KAgMnCl6 (potassium silver manganese chloride) (space group P312) was studied in MACE-MPA-0 (machine-learned potential), where its volume equals 30.0 Å³/atom.
Within r²SCAN, RhCo3N (rhodium cobalt nitride) (space group Pm-3m) is found to have a volume of 10.7 Å³/atom.
Experimentally, O2Si (amorphous) has an electron mass of 0.5 m_e (film, tunnelling effective mass, thermally grown thin oxide, Fowler-Nordheim tunnelling). Within LMBJ, high tridymite (O2Si) (+2.4% [1-100]/[0001] shear strain) is found to have a mean electron mass of 0.59 m_e.
RbAgSiCl6 (space group P312) was studied in TASK, where its median energy of the optical transitions equals 11.81 eV.
Within PBEsol, BeAg2VSe4 (beryllium silver vanadium selenide) (space group I-4) is found to have an energy of formation of -0.36 eV/atom.
Within r²SCAN, PtNi4Al5 (space group P4/m) (-3% biaxial strain in the (001) plane, other dimensions held) is found to have a density of states within about 0.2 eV of the Fermi level of 0.372 states/eV per atom and a mean in-plane stress, positive in tension of -13.53 GPa.
Within LDA, Ca2AgBiSe4 (calcium silver bismuth selenide) (space group P2/m) is found to have a hole mass (harmonic mean over directions) of 0.336 m_e.
intermetallic Ta5Nb (space group P-3m1) was studied in r²SCAN, where its volume equals 18.1 Å³/atom.
When unstrained BrEuO (P4/nmm) is measured, the volume is 20.57 Å³/atom (diffraction). BrEuO (space group P4/nmm) (under uniaxial strain of +0.8% in the [001] direction) was studied in rev-vdW-DF2, where its volume equals 20.4 Å³/atom.
Al4As5BiIn2 (space group P3m1) was studied in PBEsol, where its theoretical band gap equals 0.00 eV.
ClInSe (space group Pmmn) was studied in HSE06+D3, where its volume equals 26.5 Å³/atom.
ClCu2I5Na4 (space group C2/m) was studied in AM05, where its hole mass (harmonic mean over directions) equals 1.066 m_e.
Experimentally, CeRh3B (Pm-3m) has a volume of 14.56 Å³/atom (diffraction). CeRh3B (space group Pm-3m) was studied in r²SCAN, where its volume equals 15.0 Å³/atom.
Within PBEsol, Y2CoCrO6 (space group R-3) is found to have a largest spin moment on one atom of 2.278 μB.
intermetallic Mn2AlIn (space group P4/mmm) was studied in PBEsol, where its density equals 7.166 g/cm³, its mean distance to the nearest neighbour equals 2.671 Å, its lattice constant a equals 4.489 Å, its lattice constant c equals 2.894 Å and its mean distance from the In site to its 8 nearest neighbours equals 2.671 Å.
Zr2BiN (space group P63/mmc) was studied in r²SCAN, where its density equals 9.236 g/cm³, its mean distance to the nearest neighbour equals 2.500 Å, its lattice constant a equals 3.515 Å, its lattice constant c equals 13.62 Å and its mean distance from the Bi site to its 12 nearest neighbours equals 3.291 Å.